DFT results

CdZn3O4 (P-4m2, No. 115); PBE0; computed lowest direct band-gap energy E_dir: 2.490 eV; median of the optical transition energies: 9.520 eV [measured: CdZn3O4 (alloy, P63mc): band gap = 2.46 eV (film, near-band-edge luminescence)]
xenon tetrafluoride (I4/m, No. 87), under +4.5% shear between [001] and [110]; HSE06+D3; computed lowest direct band-gap energy E_dir: 5.391 eV; strain-induced change in total energy: 0.523 meV atom⁻¹; shear stress component: 0.110 GPa
Li8SnPbO8 (Amm2, No. 38), using the Li8SnGeO8 cell parameters; evGW0@PBEsol; computed lowest direct band-gap energy E_dir: 4.274 eV
BaAgAuSiTe3Se (P1, No. 1); DFT (r2SCAN); computed lowest direct band-gap energy E_dir: 0.436 eV
CdZnS2 (Amm2, No. 38); hybrid DFT (HSE06); computed lowest direct band-gap energy E_dir: 1.727 eV; median of the optical transition energies: 6.146 eV
SiH8 (I-4m2, No. 119), at a pressure of 1 GPa; vdW-DF-C09; computed lowest direct band-gap energy E_dir: 6.621 eV
ZnAl2SiN4 (Pm, No. 6); HSE06@PBE; computed lowest direct band-gap energy E_dir: 4.015 eV
Cd2Hg3ZnS6 (P3m1, No. 156); DFT (PBEsol) (remark: doubtful: the gap is so narrow that the bands may be crossed or inverted); computed lowest direct band-gap energy E_dir: 0.140 eV
MgMoN2 (P63/mmc), -0.5% uniaxial strain along [11-20]; TASK; computed lowest direct band-gap energy E_dir: 1.905 eV
Sb2Se2Te (R-3m, No. 166), uniaxial [11-20] strain of +1%; HSE06+D3; computed lowest direct band-gap energy E_dir: 0.858 eV; strain-induced change in total energy: 0.551 meV atom⁻¹; uniaxial normal stress (compression negative): 0.623 GPa
hafnium orthosilicate (F-43m, No. 216), uniaxial [110] strain of -1.2%; SCAN+rVV10; computed lowest direct band-gap energy E_dir: 5.189 eV
tetragonal calcium titanium oxide perovskite, under +2.25% shear between [100] and [001]; DFT (PBEsol); computed lowest direct band-gap energy E_dir: 2.361 eV [measured: unstrained CaTiO3 (orthorhombic perovskite, Pnma): smallest direct gap = 3.5 eV (Gamma-Gamma, approximate)]
Pb3HgSTe3 (R3m, No. 160); DFT (r2SCAN); computed lowest direct band-gap energy E_dir: 0.871 eV
C17H15NO4 (P1, No. 1); DFT (LDA); computed lowest direct band-gap energy E_dir: 2.331 eV
RbBiSTe (R3m, No. 160); optPBE-vdW; computed lowest direct band-gap energy E_dir: 1.337 eV
C6H3Cl3 (C2/c); HSE06+D3; computed lowest direct band-gap energy E_dir: 4.865 eV; m_h* (harmonic average over directions): 2.135 m0
LiCuAl2Se2S2 (C2); DFT (PBEsol); computed lowest direct band-gap energy E_dir: 2.012 eV
CuAlSnSe4 (I-4); DFT (r2SCAN); computed lowest direct band-gap energy E_dir: 0.958 eV
C18H14O2S2 (P-1, No. 2), at a pressure of 2 GPa; OFR2; computed lowest direct band-gap energy E_dir: 1.029 eV
C10H8 (P21/c), at 1 GPa; GLLB-SC; computed lowest direct band-gap energy E_dir: 4.434 eV [measured: C10H8 (P21/c) at ambient pressure: optical gap = 3.9 eV (lowest singlet exciton)]
xenon (P63/mmc, No. 194); HISS; computed lowest direct band-gap energy E_dir: 7.856 eV [measured: Xe (Fm-3m): band gap = 9.33 eV (limit of the j=3/2 exciton series)]
powellite (calcium molybdate); LC-ωPBE; computed lowest direct band-gap energy E_dir: 10.63 eV [measured: band gap = 3.87 eV (powder, optical band gap)]
Re2S2TeSe (Imm2, No. 44); DFT (r2SCAN) (remark: doubtful: the gap is so narrow that the bands may be crossed or inverted); computed lowest direct band-gap energy E_dir: 0.526 eV
Cd3Mg2Te5 (R3m, No. 160); WC; computed lowest direct band-gap energy E_dir: 1.127 eV [measured: Cd0.6Mg0.4Te (alloy, F-43m): band gap = 2.35 eV (film, 5 K)]